{"formula": "Ta₂Mo₄CrWN₄", "sg": "I4mm", "xc": "DFT-r2SCAN", "D(E) averaged from about 0.4 eV below to about 0.4 eV above EF [states/eV per atom]": 0.323, "spin polarization around the Fermi energy [%]": 21.25, "highest Γ-point phonon frequency of the simulation cell [cm^-1]": 603.4, "highest spin magnetic moment among all atomic sites [μ_B]": 2.756}
{"formula": "ordered MgS₀.₅Se₀.₅", "sg": "R-3m", "xc": "DFT-r2SCAN", "cell parameter a [Å]": 3.768, "length of lattice vector c [Å]": 18.47, "D_calc [g/cm^3]": 3.502, "average nearest-neighbor distance [Å]": 2.648}
{"formula": "AgInTe₂", "sg": "I-42m", "case": "under biaxial strain of +1% in the (110) plane", "xc": "GAM", "lowest Γ-point phonon frequency excluding acoustic modes (imaginary reported as negative) [cm^-1]": 35.30}
{"formula": "Au₂Ag₃", "sg": "R-3m", "xc": "HSE12s", "D(E) averaged from about 0.2 eV below to about 0.2 eV above EF [states/eV per atom]": 0.232}
{"formula": "In3AlAs4", "sg": "P3m1", "case": "-0.75% biaxial strain in the (0001) plane", "xc": "r2SCAN+D3(BJ)-ATM", "volume per atom [Å³/atom]": 26}
{"formula": "1T-HfS₂", "sg": "P-3m1", "case": "under 4 GPa pressure", "xc": "HSE06+D3", "calculated direct band gap [eV]": 2.562}
{"formula": "Mg₂FeH₆", "sg": "Fm-3m", "case": "under 20 GPa pressure", "xc": "DFT-PBEsol", "bulk modulus [GPa]": 157, "measured": "Mg2FeH6 (Fm-3m): bulk modulus = 75.4 GPa (powder, high-pressure synchrotron X-ray diffraction)"}
{"formula": "Mo₃Nb", "sg": "Cmcm", "xc": "PET-OMAD-S (machine-learned potential)", "volume per atom [Å³/atom]": 16}
{"formula": "LaGe₅", "sg": "Immm", "xc": "PET-OMat-S (machine-learned potential)", "lowest Γ-point phonon frequency excluding acoustic modes (imaginary reported as negative) [cm^-1]": 58.83}
{"formula": "Ag5Sn", "sg": "R32", "case": "+3.6% biaxial strain in the (10-10) plane", "xc": "DFT-PBEsol", "D(E) averaged from about 0.2 eV below to about 0.2 eV above EF [states/eV per atom]": 0.250, "total energy per atom referenced to zero strain [meV per atom]": 19.58, "average in-plane normal stress (+ tensile, − compressive) [GPa]": 4.883}
{"formula": "Ga2AlPAs2", "sg": "Cm", "xc": "DFT-HSE06", "calculated energy band gap [eV]": 2.1}
{"formula": "BaPbHf2O6", "sg": "Imm2", "xc": "DFT-r2SCAN", "electron effective mass [m_0]": 0.43}
{"formula": "Ga4AlN3Sb2", "sg": "R3m", "xc": "DFT-HSE06", "calculated energy band gap [eV]": 0.0}
{"formula": "CsKBrI", "sg": "R3m", "case": "uniaxially strained by -1% along [0001]", "xc": "MS2", "volume per atom [Å³/atom]": 47}
{"formula": "Cd3SnS4", "sg": "I-42m", "xc": "DFT-r2SCAN", "static dielectric constant": 13}
{"formula": "Zr2TaNbGe2", "sg": "Immm", "case": "-3% biaxial strain in the (001) plane", "xc": "DFT-r2SCAN", "cell parameter a [Å]": 3.728, "b-axis lattice constant [Å]": 3.778, "length of lattice vector c [Å]": 15.17, "D_calc [g/cm^3]": 9.349, "average nearest-neighbor distance [Å]": 2.714, "shortest Nb–neighbor distance in the first coordination shell [Å]": 2.654}
{"formula": "OsIn₃", "sg": "P4₂/mnm", "xc": "DFT-PBEsol", "VRH shear modulus G [GPa]": 59.21, "Young's modulus (Voigt–Reuss–Hill average) [GPa]": 149.8, "elastic stiffness constant C11 [GPa]": 184.2, "elastic stiffness constant C12 [GPa]": 72.32, "elastic stiffness constant C13 [GPa]": 77.90}
{"formula": "HfNi₅", "sg": "Cmmm", "case": "under biaxial strain of +3% in the (100) plane", "xc": "HISS", "volume per atom [Å³/atom]": 12}
{"formula": "tetragonal KN₃", "sg": "I4/mcm", "case": "uniaxially strained by -2% along [100]", "xc": "DFT-HSE06", "calculated energy band gap [eV]": 5.5}
{"formula": "Cu₄Zn₂Sn₂Se₇S", "sg": "P1", "case": "under 1.5 GPa pressure", "xc": "DFT-r2SCAN", "distance from Zn to its farthest first-shell neighbor [Å]": 2.470, "relative change in volume ΔV/V0 [%]": -2.154}
{"formula": "MoCu₄", "sg": "I4/mmm", "xc": "optB88-vdW", "D(E) averaged from about 0.2 eV below to about 0.2 eV above EF [states/eV per atom]": 0.415}
{"formula": "Cd3ZnO4", "sg": "Pm", "xc": "BLYP", "ΔEf [eV atom⁻¹]": -1.3}
{"formula": "Ta₂Cu₃IrAl₂", "sg": "P4mm", "xc": "BEEF-vdW", "ΔEf [eV atom⁻¹]": -0.3}
{"formula": "Ti₈Mo₂CuNi", "sg": "I4/mmm", "xc": "DFT-PBEsol", "D(E) averaged from about 0.4 eV below to about 0.4 eV above EF [states/eV per atom]": 1.383}
{"formula": "YScIn2N4", "sg": "P2/m", "xc": "mBEEF", "volume per atom [Å³/atom]": 13}
{"formula": "In₄NP₂As", "sg": "R3m", "case": "under 8 GPa pressure", "xc": "v2-sregTM", "D(E) averaged from about 0.2 eV below to about 0.2 eV above EF [states/eV per atom]": 0.070}
{"formula": "RhPt₂Zn", "sg": "P4/mmm", "xc": "rMS-RPBEl", "volume per atom [Å³/atom]": 14}
{"formula": "InAl₂BN₄", "sg": "P-42m", "case": "under biaxial strain of +2% in the (001) plane", "xc": "DFT-r2SCAN", "volume per atom [Å³/atom]": 10}
{"formula": "LaBiO₂Se", "sg": "I4mm", "xc": "SCAN+rVV10", "hole effective mass (harmonic mean over directions) [m_0]": 1.123}
{"formula": "TaNb₂CN₂", "sg": "Cm", "xc": "DFT-PBEsol", "D(E) averaged from about 0.2 eV below to about 0.2 eV above EF [states/eV per atom]": 0.448, "VRH shear modulus G [GPa]": 205.6, "Young's modulus (Voigt–Reuss–Hill average) [GPa]": 510.0, "isotropically averaged Drude plasma energy [eV]": 3.819, "directionally averaged resistivity–mean free path product [10⁻¹⁶ Ω m²]": 13.14, "νH": 0.240}
{"formula": "In₃YSb₂Se₆", "sg": "Cm", "xc": "DFT-HSE06", "ΔEf [eV atom⁻¹]": -0.7}
{"formula": "CsAgO₂", "sg": "Pmmm", "xc": "N12", "volume per atom [Å³/atom]": 20}